{"compound": "Mg3PoSe2", "space_group": "Cc", "method": "r2SCAN+rVV10", "volume per atom [Å³ per atom]": 29.1}
{"compound": "TiS2", "space_group": "P63/mmc", "method": "r2SCAN+rVV10", "volume per atom [Å³ per atom]": 21.1, "measured": "TiS2 (C2/m): volume = 39.12 Å³/atom (diffraction)"}
{"compound": "MoRhPd4", "space_group": "P2/m, monoclinic", "method": "r2SCAN", "volume per atom [Å³ per atom]": 14.7}
{"compound": "TiVSe2I2", "space_group": "Imm2, orthorhombic", "method": "r2SCAN+rVV10", "volume per atom [Å³ per atom]": 26.4}
{"compound": "ScHfNi2Ga4", "space_group": "Amm2, orthorhombic", "method": "r2SCAN", "volume per atom [Å³ per atom]": 15.1}
{"compound": "Pd12Cu6Bi", "space_group": "R-3, rhombohedral", "method": "r2SCAN", "volume per atom [Å³ per atom]": 14.4}
{"compound": "EuAg2Te2", "space_group": "P-3m1", "method": "r2SCAN+rVV10", "volume per atom [Å³ per atom]": 28.0}
{"compound": "KI2", "space_group": "C2/m", "method": "r2SCAN+rVV10", "volume per atom [Å³ per atom]": 45.8}
{"compound": "Sc4Co2Pd", "space_group": "R-3m, rhombohedral", "method": "r2SCAN", "volume per atom [Å³ per atom]": 17.8}
{"compound": "Ba2TaS4", "space_group": "I4/mmm, tetragonal", "method": "r2SCAN+rVV10", "volume per atom [Å³ per atom]": 25.7}
{"compound": "Ac2CuCoO6", "space_group": "C2/m, monoclinic", "method": "r2SCAN+U", "volume per atom [Å³ per atom]": 12.2}
{"compound": "Fe6Ge5", "space_group": "C2/m", "method": "r2SCAN", "volume per atom [Å³ per atom]": 13.2}
{"compound": "MgThN2", "space_group": "Pnma", "method": "r2SCAN", "volume per atom [Å³ per atom]": 13.9}
{"compound": "GdLu3S6", "space_group": "P21/m", "method": "r2SCAN", "volume per atom [Å³ per atom]": 22.2, "measured": "volume = 22.55 Å³/atom (diffraction)"}
{"compound": "TiTa2Sb", "space_group": "Ama2, orthorhombic", "method": "r2SCAN", "volume per atom [Å³ per atom]": 18.1}
{"compound": "NaAuUTe3", "space_group": "Cmcm", "method": "r2SCAN+rVV10", "volume per atom [Å³ per atom]": 29.8}